First-principles data

With PBE+D3(BJ), we obtain for Janus PtSSe (P3m1 site ordering, fraction of unlike pairs = 50%) an atomic volume of 18.4 Å³ per atom.
With DFT (PBEsol), we obtain for La4Ni3O10 (space group I4/mmm) (-1.6% biaxial strain in the (001) plane) an atomic volume of 11.4 Å³ per atom. Experiment gives unstrained La4Ni3O10 (Cmce) a volume of 12.16 Å³/atom (diffraction).
With PET-OMat-S (machine-learned potential), we obtain for Pb6Sn2Se3Te5 (space group Amm2, No. 38) an atomic volume of 32.9 Å³ per atom.
Calculations on SnHfSiO6 (space group P2, No. 3) ((001) biaxial strain, ε = +1%) with DFT (PBEsol) yield an atomic volume of 20.1 Å³ per atom.
With DFT (PBEsol), we obtain for YRu3Si2 (space group P6/mmm) an atomic volume of 15.7 Å³ per atom.
Calculations on CsCl-type TiNi with DFT (PBE) yield an atomic volume of 13.6 Å³ per atom. When TiNi (P21/m) is measured, the volume is 13.69 Å³/atom (diffraction).
With MACE-MPA-0 (machine-learned potential), we obtain for SnTiSe4 (space group I-4) an atomic volume of 34.0 Å³ per atom.
With PET-OMAD-S (machine-learned potential), we obtain for β-MoSi2 (space group P6222) (+3.6% biaxial strain in the (0001) plane) an atomic volume of 13.8 Å³ per atom. When unstrained MoSi2 (I4/mmm) is measured, the volume is 13.42 Å³/atom (diffraction).
With PET-MAD-S 1.6 (machine-learned potential), we obtain for PtNiAlAs (space group Pmn21) an atomic volume of 14.8 Å³ per atom.
Calculations on L12 NbIr3 with DFT-LDA yield an atomic volume of 14.3 Å³ per atom. In the lab, NbIr3 (Pm-3m) shows a volume of 14.75 Å³/atom (diffraction).
With DFT-LDA, we obtain for SnCuO2 (space group P4mm, No. 99) an atomic volume of 14.8 Å³ per atom.
Calculations on zinc-blende CdSe with DFT (PBE) yield an atomic volume of 29.8 Å³ per atom. Experiment gives CdSe (P63mc) a volume of 28.05 Å³/atom (diffraction).
Calculations on BaMn2Bi2 (space group I4/mmm) (+2.4% biaxial strain in the (100) plane) with DFT (PBEsol) yield an atomic volume of 28.1 Å³ per atom.
With PET-OMAD-S (machine-learned potential), we obtain for ψ-Au3In2 an atomic volume of 20.6 Å³ per atom.
Calculations on bcc Fe (space group Im-3m, No. 229) ((001) biaxial strain, ε = +1%) with DFT (PBE) yield an atomic volume of 11.5 Å³ per atom. When unstrained Fe (Im-3m) is measured, the volume is 11.70 Å³/atom (8 K, diffraction).
Calculations on BaCuF4 (space group Cmc21) with DFT (PBEsol) yield an atomic volume of 14.1 Å³ per atom. Experiment gives BaCuF4 (Cmc21) a volume of 14.46 Å³/atom (diffraction).
Calculations on Ag3Cu3SnSb (space group Pmm2) with DFT (PBEsol) yield an atomic volume of 16.4 Å³ per atom.
With PET-OMat-S (machine-learned potential), we obtain for LiF2H (space group R-3m, No. 166) ((0001) biaxial strain, ε = -2%) an atomic volume of 8.5 Å³ per atom.
With DFT (PBE), we obtain for In2Ga3N2As3 (space group Imm2, No. 44) an atomic volume of 20.3 Å³ per atom.
Calculations on MoReCo2P2 (space group Pmn2_1, No. 31) with DFT (PBE) yield an atomic volume of 12.0 Å³ per atom.
With revPBE, we obtain for ZrGeO4 (space group Cmmm, No. 65) an atomic volume of 11.8 Å³ per atom. Experiment gives ZrGeO4 (I41/a) a volume of 10.41 Å³/atom (diffraction).
With MACE-MPA-0 (machine-learned potential), we obtain for alpha-WB ((001) biaxial strain, ε = +0.8%) an atomic volume of 10.6 Å³ per atom. Experimentally, unstrained WB (I41/amd) has a volume of 10.27 Å³/atom (diffraction).
With PET-OMat-S (machine-learned potential), we obtain for La3FeAl2O9 (space group P4/mmm, No. 123) ((001) biaxial strain, ε = +0.8%) an atomic volume of 11.4 Å³ per atom.
Calculations on HfGeO4 (space group I-4m2) with rSCAN yield an atomic volume of 12.1 Å³ per atom. When HfGeO4 (I41/a) is measured, the volume is 10.34 Å³/atom (diffraction).
Calculations on Pt2SSe3 (space group Pm, No. 6) with vdW-DF-cx yield an atomic volume of 20.5 Å³ per atom.
Calculations on Hg3Bi (space group Fm-3m) with DFT (PBE) yield an atomic volume of 27.7 Å³ per atom.
With PBE+D3, we obtain for In3PAs2 (space group P6_3mc, No. 186) an atomic volume of 28.2 Å³ per atom.
Calculations on YTlGe (space group Cmcm, No. 63) with DFT (PBE) yield an atomic volume of 24.4 Å³ per atom.
With DFT (PBEsol), we obtain for bcc In an atomic volume of 26.0 Å³ per atom. Experimentally, In (I4/mmm) has a volume of 26.14 Å³/atom (diffraction).
With MACE-MPA-0 (machine-learned potential), we obtain for NaV2O5 (space group Pmmn, No. 59) an atomic volume of 13.5 Å³ per atom. When it is measured, the volume is 12.12 Å³/atom (diffraction).
Calculations on Mo2SeTe3 (space group P3m1, No. 156) (+1% axial strain in the [0001] direction) with rVV10 yield an atomic volume of 25.4 Å³ per atom.
Calculations on ScGaN2 (space group P-4m2) (+1.5% uniaxial strain along [100]) with PET-OMat-S (machine-learned potential) yield an atomic volume of 13.3 Å³ per atom.